crystal  symmetry  case  functional  remark  result  lab value
TiNbN2  I41/amd  -  r2SCAN  -  density 6.897 g/cm³; mean distance to the nearest neighbour 2.129 Å; lattice constant a 4.335 Å; lattice constant c 8.651 Å; shortest distance from Nb to another atom 2.168 Å  -
Cd1 Ni1 Pd2  Pmm2  moments aligned ferromagnetically  PBE  -  largest spin moment on one atom 0.341 μB  -
C1 N1 Ti1 W1  Pmm2  -  PET-MAD-S 1.6 (machine-learned potential)  -  lowest optical phonon at the zone centre (negative if imaginary) 235.0 cm⁻¹  -
4H-SiC  P63mc  -  r2SCAN  -  volume 10 Å³ per atom  SiC (R3m): volume 10.35 Å³/atom (diffraction)
ordered SnS0.5Se0.5  R-3m  -  PBEsol  doubtful: it includes the strain energy of another functional's geometry  formation energy -0.4 eV per atom  -
lacunar spinel Mo4AlS8  F-43m  -  PET-OMat-S (machine-learned potential)  -  formation energy -0.9 eV per atom  -
Mn1 Se3 Sn1  R3  non-spin-polarized  PBE  -  lattice constant a 6.814 Å; lattice constant c 16.81 Å; density 6.052 g/cm³; mean distance to the nearest neighbour 2.510 Å  -
ordered CdS0.5Se0.5  P-4m2  -  RPBE  -  calculated band gap 0.9 eV  -
As1 Ga3 N2  P3m1  -  PBEsol  -  volume 15 Å³ per atom  -
tin tetrafluoride (SnF4)  I4/mmm  -  GW (G₀W₀@PBE)  -  calculated smallest direct gap 6.708 eV  -
Co3 Mn3 N2 Ni2  P-4m2  -  PBEsol  -  lattice constant a 3.676 Å; lattice constant c 7.432 Å; density 8.051 g/cm³; mean distance to the nearest neighbour 1.988 Å  -
Cu1 Mn1 Se1 Te1  R3m  -  PBE  not the ground state; doubtful: it includes the strain energy of another functional's geometry  formation energy -0.1 eV per atom  -
O6 Pb1 Sr1 Ti2  P4/mmm  at the lattice parameters of SrCaTi2O6  PBEsol  -  bulk modulus 215 GPa  -
CrMoO6  P4/mmm  -  PBEsol  -  magnetic moment 0.0 μB per atom  -
Mo1 Ni2 Pt2 Ti1  C2/m  -  PBEsol  -  density of states within about 0.2 eV of the Fermi level 0.791 states/eV per atom  -
WReS2Se2  P-3m1  -  rSCAN  -  density of states within about 0.4 eV of the Fermi level 0.424 states/eV per atom  -